Crystal  Space group  System  Method  Remark  Valence band maximum below the vacuum level [eV]  experiment
ScTaO4  P2/m  sheet, 2 layers  r²SCAN+D3(BJ)  -  8.33  -
RhSbSe4  -  As substituting for Se (next to 1 Rh and 2 Sb) in a sheet, 1 in 24  HSE06 hybrid DFT  -  6.07  -
manganese(II) fluorosulfate (MnS2O6F2)  P-3, no. 147  sheet, 2 monolayers  LDA+U  -  7.08  -
germanium monosulfide (GeS)  P3m1, no. 156  sheet, 2 monolayers  rVV10  doubtful  6.36  GeS (orthorhombic (GeS-type, Pnma)): ionisation energy 5.7 eV (photoemission)